DFT results

[SCAN+rVV10] Ba4PbO5 (I4), +2% biaxial strain in the (001) plane: calculated energy band gap = 2.75 eV
[hybrid DFT (HSE06)] FrKBr2 (R-3m): calculated energy band gap = 5.10 eV
[hybrid DFT (HSE06)] AuScBaTe₃ (Cmcm, no. 63): calculated energy band gap = 0.93 eV
[hybrid DFT (HSE06)] SnZnMgO₄ (Imma, no. 74): calculated energy band gap = 3.93 eV
[hybrid DFT (HSE06)] ordered Al₁.₅Ga₀.₅S₂Te (Cm, no. 8): calculated energy band gap = 2.91 eV
[r²SCANh] alpha-vanadium pentoxide: calculated energy band gap = 3.08 eV; vs measured: optical gap = 2.3 eV (orthorhombic layered (Pmmn), single crystal, 300 K, transmission EELS)
[hybrid DFT (HSE06)] SnGe₂SeTe₂ (Cm, no. 8): calculated energy band gap = 0.72 eV
[vdW-DF3-opt2] SrAuCuSi2 (F222): calculated energy band gap = 0.00 eV
[hybrid DFT (HSE06)] zinc metatitanate (ZnTiO₃) (P-1, no. 2): calculated energy band gap = 4.98 eV; vs measured: ZnTiO3 (R-3): band gap = 3.1 eV
[WC] InZnSc (F-43m, no. 216): calculated energy band gap = 0.00 eV
[optB88-vdW] Zn₂Pt₄YCa (P-6m2, no. 187): calculated energy band gap = 0.00 eV
[DFT (r2SCAN)] ordered In₀.₅Ga₀.₂₅Al₀.₂₅As (I-42m, no. 121), with the lattice vectors of In₂GaAlSb₄: calculated energy band gap = 0.00 eV
[DFT-LDA] SrLaZn2Ga2 (P-3m1): calculated energy band gap = 0.00 eV
[DFT-LDA] Be2Zr (P6/mmm): calculated energy band gap = 0.00 eV
[r²SCAN+D3(BJ)] W₃TiS₆Te₂ (P3m1, no. 156): calculated energy band gap = 0.00 eV
[evGW0@r²SCAN] V₂BiTaO₁₀ (Amm2, no. 38), with the lattice vectors of TaNbV₂O₁₀: calculated energy band gap = 2.70 eV